Task: estimate the PBEsol result for Mg4TaO5 in I4/m (remark: without LO-TO splitting).
Answer: top zone-centre optical mode 527 cm-1

Task: estimate the r²SCAN result for Mg2Zn2SnSiO8 in C2/m.
Answer: lowest zone-centre optic mode frequency (negative when imaginary) 145.0 cm-1

Task: estimate the TASK result for InGaZnO4 in R3m.
Answer: calculated E_g^dir 2.657 eV
In the lab, InGaZnO4 (R-3m) shows a band gap of 3.5 eV (single crystal).

Task: estimate the HISS result for α-ZnP2 (-2.25% uniaxial strain along [001], other dimensions held).
Answer: calculated E_g^dir 2.416 eV
As measured, unstrained ZnP2 (P43212) has a smallest direct gap of 2.46 eV (at an unstated temperature).

Task: estimate the EAM (force field) result for W2TaMo3 in P2/m.
Answer: G_H 122.9 GPa, Young's modulus E in the Hill approximation 320.4 GPa, ν_VRH 0.303, longitudinal acoustic velocity (polycrystalline average) 5.500 km/s, isotropic aggregate V_S 2.924 km/s and θ_D from the mean sound velocity 385.2 K

Task: estimate the PBEsol result for Mo2N in P-31m (on the lattice of Ta2N).
Answer: ⟨d_NN⟩ 2.119 Å and average distance from the Mo site to its 3 nearest neighbors 2.136 Å

Q: What does SevenNet-0 (machine-learned potential) give for Rb2Li2PtO4 in C2/m?
A: The ΔH_f is -1.27 eV/atom.

Q: What does MACE-MPA-0 (machine-learned potential) give for BaSrSb2As2 in Pm?
A: The average volume per atom is 31.3 A^3/atom.

Task: estimate the PBEsol result for CdPbF6 in R-3.
Answer: lowest zone-centre optic mode frequency (negative when imaginary) 92.38 cm-1, average high-frequency dielectric constant 2.713, isotropically averaged refractive index n(λ → ∞) 1.647 and n_e − n_o 0.033

Q: What does optB88-vdW give for CuInSSe in I212121?
A: The ΔH_f is -0.52 eV/atom.

Task: estimate the r²SCAN result for Ga2SiSe in I-42d.
Answer: electron band mass 0.19 m_0

Q: What does HSE06 give for MgHf2C in R-3m (remark: doubtful: it includes the strain energy of another functional's geometry)?
A: The ΔH_f is -0.56 eV/atom.

Q: What does HSE06 give for Cu3Y2AlO6 in C2/m?
A: The average volume per atom is 13.4 A^3/atom.

Task: estimate the r2SCANh+SOC result for Mg2Zn3S2Te3 in R3m.
Answer: calculated E_g^dir 1.391 eV

Q: What does r2SCAN+rVV10 give for perovskite SrFeO3 (+4.5% uniaxial strain along [001])?
A: The average volume per atom is 11.4 A^3/atom.

Task: estimate the LDA result for NbTi3Si4 in Pmm2.
Answer: DOS near E_F (about ±0.2 eV) 0.518 states/eV per atom

Q: What does r2SCAN+SOC give for EuMn2As2 in P-3m1 (remark: not the ground state)?
A: The DOS near E_F (about ±0.2 eV) is 0.988 states/eV per atom, the largest local spin magnetic moment μ_spin is 6.394 Bohr magnetons and the magnitude of the largest atomic orbital magnetic moment is 0.340 Bohr magnetons.

Task: estimate the SG4 result for Sr2AgGa in P4/mmm (remark: without LO-TO splitting).
Answer: top zone-centre optical mode 119 cm-1

Q: What does SevenNet-l3i5 (machine-learned potential) give for WRu5Al4 in P4/mmm?
A: The average volume per atom is 14.0 A^3/atom.

Task: estimate the HSE06 result for Mo5Ge2Si3 in P4/mmm.
Answer: DOS near E_F (about ±0.2 eV) 0.821 states/eV per atom

Task: estimate the r²SCAN result for TaNb3V4Al4 in Pmm2.
Answer: average volume per atom 15.5 A^3/atom

Task: estimate the WC result for ScAlN2 in P4/mmm (+3.6% biaxial strain in the (001) plane).
Answer: total energy per atom referenced to zero strain 31.43 meV/atom and mean biaxial stress (tension positive) 13.06 GPa

Task: estimate the BLYP+D3 result for In4AlN5 in R3m (remark: doubtful: the gap is so narrow that the bands may be crossed or inverted).
Answer: calculated E_g^dir 0.032 eV

Q: What does PBEsol give for VPt2Al in Fm-3m (remark: without LO-TO splitting)?
A: The top zone-centre optical mode is 273 cm-1.